According to MACE-MPA-0 (machine-learned potential), As2Li5MoN [No. 123] (remark: without LO-TO splitting) has a top zone-centre optical mode of 622 cm^-1.

At the HSE06@PBE level, P4PdZn [No. 7] (-3% uniaxial strain along [001], other dimensions held) shows a theoretical smallest valence-to-conduction band gap at the same k-point of 1.375 eV.

At the DFT (PBEsol) level, CdO3Sn [No. 155] (remark: doubtful: it includes the strain energy of another functional's geometry) shows a formation energy per atom of -1.51 eV/atom.

According to PBE+D3(BJ), MoNbSSe3 [No. 156] (+2% uniaxial strain along [1-100]) has an a of 3.357 angstrom, a unit-cell parameter c of 12.42 angstrom, a mass per unit volume of 6.356 g/cm^3, a mean NN distance of 2.518 angstrom, a shortest Se–neighbor distance in the first coordination shell of 2.542 angstrom and a longest Se bond length in the first coordination shell of 2.586 angstrom.

At the SCAN level, O4SiTi [No. 164] (on the lattice of GeSiO4) shows a me* of 1.16 mₑ.

At the DFT (PBEsol) level, LaSc2S4I [P4/mmm] shows an a of 4.778 angstrom, a unit-cell parameter c of 10.44 angstrom, a mass per unit volume of 3.373 g/cm^3, a mean NN distance of 2.584 angstrom, a shortest Sc–neighbor distance in the first coordination shell of 2.488 angstrom and a longest Sc bond length in the first coordination shell of 2.795 angstrom.

According to r2SCAN meta-GGA, ordered CuSe0.5Te0.5 [No. 187] (-1.6% uniaxial strain along [0001]) has an average volume per atom of 18.7 Å3/atom.

According to DFT (PBE), ordered AlP0.25As0.75 [No. 38] has a formation energy per atom of -0.52 eV/atom.

At the GLLB-SC level, ordered Hf0.75Zr0.25O2 [No. 115] (remark: doubtful) shows a hole effective mass (harmonic mean over directions) of 1.544 mₑ.

According to DFT (PBEsol), Ba3O9Sn2Zr [No. 123] (+2.4% biaxial strain in the (001) plane, other dimensions held) has a me* of 0.19 mₑ.

At the DFT-LDA level, anatase-type O2Zr shows a mean electronic dielectric constant ε∞ of 4.475, a zero-frequency electronic refractive index (directional average) of 2.115 and a ne − no of -0.048. When O2Zr (phase not stated) is measured, the electronic permittivity is 4.8 (from refractive index squared), the refractive index is 2.2 (at 633 nm) and the size of the birefringence is 0.07.

At the DFT (PBE) level, Ba2O3Sr [No. 164] (at 2 GPa) shows a lowest Γ-point phonon frequency excluding acoustic modes (imaginary reported as negative) of 59.82 cm^-1 and a mean electronic dielectric constant ε∞ of 4.168.

According to PBE+U, Cr3O7Pb [No. 11] has an average volume per atom of 11.9 Å3/atom.

According to DFT (PBEsol), BaO6SnZr2 [No. 38] has a lowest Γ-point phonon frequency excluding acoustic modes (imaginary reported as negative) of -89.83 cm^-1.

At the DFT (PBEsol) level, tetragonal O3SrTi shows an a of 5.496 angstrom, a unit-cell parameter c of 7.816 angstrom, a mass per unit volume of 5.162 g/cm^3, a mean NN distance of 2.088 angstrom, a shortest O–neighbor distance in the first coordination shell of 1.951 angstrom and a longest O bond length in the first coordination shell of 1.954 angstrom. In experiments on O3SrTi (I4/mcm), a = 5.511, c = 7.796 Å (diffraction). In experiments on O3SrTi (Pm-3m), the density is 5.123 g/cm³ (298 K).

According to r2SCAN+rVV10, O7SiY2Zr [No. 8] has a me* of 0.51 mₑ.

According to DFT (PBE), ordered CdAl0.5In1.5O4 [No. 166] (+2.4% biaxial strain in the (0001) plane) has an a of 6.662 angstrom, a unit-cell parameter c of 15.22 angstrom, a mass per unit volume of 6.169 g/cm^3, a mean NN distance of 2.100 angstrom, a shortest O–neighbor distance in the first coordination shell of 2.014 angstrom and a longest O bond length in the first coordination shell of 2.289 angstrom.

At the HSEsol level, CO2 [No. 119] shows a theoretical energy band gap of 9.79 eV.

According to DFT (PBEsol), a sheet of Hf4TiSe10 (+1% biaxial strain in its plane) has a CBM depth below vacuum of 5.30 eV.

According to DFT (PBEsol), Cl5Pb2Rb [No. 140] (at 3 GPa) has a hole effective mass (harmonic mean over directions) of 1.489 mₑ.

According to GFN1-xTB (tight binding), NbWS2Se2 [P3m1] (+1% biaxial strain in the (0001) plane) has a density of states within about 0.2 eV of the Fermi energy of 0.787 states/eV per atom, an energy difference ΔE with respect to the unstrained lattice of 1.994 meV per atom and an average in-plane stress (tensile positive) of 1.625 GPa.

At the DFT (PBE) level, Al5Ti [No. 12] (on the lattice of NiAl5) shows a density of states within about 0.2 eV of the Fermi energy of 0.489 states/eV per atom.

According to SCAN, ordered Nb0.25Ta0.75O2 [No. 12] (on the lattice of NbV3O8) (remark: doubtful: the average over energy may be far from the value at the Fermi level itself, and can even change the other way) has a density of states within about 0.4 eV of the Fermi energy of 0.380 states/eV per atom.

At the rSCAN level, ordered Sn0.25Ge0.25Si0.5O2 [No. 44] (+1.5% uniaxial strain along [010], other dimensions held) shows a me* of 0.32 mₑ.